crystal; space group; system; functional; remark; result; experiment
NaFeAs; P4/nmm; +2% uniaxial strain along [001], other dimensions held; GGA-PBE; doubtful; lowest optical phonon at the zone centre (negative if imaginary) 137.3 cm⁻¹; -
MnP-type NiSi; Pnma; -; GGA-PBEsol; -; volume 12 Å³/atom; volume 12.10 Å³/atom (diffraction)
HfTaC2; Pm, no. 6; -; PET-MAD-S 1.6 (machine-learned potential); -; volume 12 Å³/atom; -
Li2GeWO6; R-3; +1.2% biaxial strain in the (10-10) plane; GGA-PBE; -; "energy relative to the unstrained cell 2.684 meV/atom; mean in-plane stress, positive in tension 4.123 GPa"; -
KCd4P3; R-3m, no. 166; (0001) plane strained biaxially by +3%; GGA-PBEsol; -; volume 25 Å³/atom; unstrained KCd4P3 (R-3m): volume 24.20 Å³/atom (200 K, diffraction)
InAl2GaSe6; -; nanosheet, biaxial strain ε∥ = +2.4%; PBE+D3(BJ); -; hole mass (harmonic mean over directions) 0.570 m_e; -
PbCaHfSnO6; F-43m, no. 216; -; GGA-PBEsol; -; volume 13 Å³/atom; -
TiAl5; P-3m1, no. 164; -; DFT-LDA; -; volume 16 Å³/atom; -
PbSc2TiO6; R32; -; PBE+U; -; hole mass (harmonic mean over directions) 5.126 m_e; -
ordered GeS0.25Se0.75; Pm, no. 6; 3 GPa; rev-vdW-DF2; -; "lattice constant a 4.188 Å; lattice constant b 3.810 Å; lattice constant c 10.57 Å; density 5.508 g/cm³; mean distance to the nearest neighbour 2.528 Å; shortest distance from Ge to its first shell of neighbours 2.422 Å"; -
Y10FeTl3; P6_3/mmc, no. 194; -; GGA-PBE; -; "lattice constant a 9.790 Å; lattice constant c 9.662 Å"; -
HfZrTi2O8; Pmm2; +3.6% uniaxial strain along [001]; GGA-PBEsol; -; "lattice constant a 3.828 Å; lattice constant b 3.848 Å; lattice constant c 10.46 Å; density 5.317 g/cm³; mean distance to the nearest neighbour 1.990 Å; shortest distance from O to its first shell of neighbours 1.960 Å"; -